First-principles data

hybrid DFT (HSE06) run on TiAg₃ [P6₃/mmc, no. 194], +1% biaxial strain parallel to (0001) finished: magnetic moment = 0.52 μB/atom
PBEsol+SOC run on Mo₄GeSn₃ [P4̄3m, no. 215] finished: magnetic moment = 0.99 μB/atom
DFT (r2SCAN) run on Co₂NiZnN [P4/mmm, no. 123] finished: magnetic moment = 0.62 μB/atom
WC run on Ti₃Mg₂ [R3̄m, no. 166], -2.4% biaxial strain parallel to (0001) finished: magnetic moment = 0.37 μB/atom
revTPSS run on tetragonal Heusler FeRh₂Sn (remark: not the ground state) finished: magnetic moment = 0.00 μB/atom [observed: saturation moment per atom 0.76 μB (tetragonally distorted Heusler, from low-field study)]
DFT (r2SCAN) run on Heusler MnCo₂Sn, [110] axis strained uniaxially by +3% finished: magnetic moment = 1.31 μB/atom [observed: unstrained MnCo2Sn (Fm-3m): saturation moment per atom 1.27 μB (saturation magnetisation)]
PBEsol+SOC run on TaRuFe4 [F-43m] finished: magnetic moment = 1.25 μB/atom
DFT (r2SCAN) run on SrVF6 [R-3m], +1% biaxial strain in the (11-20) plane finished: magnetic moment = 0.12 μB/atom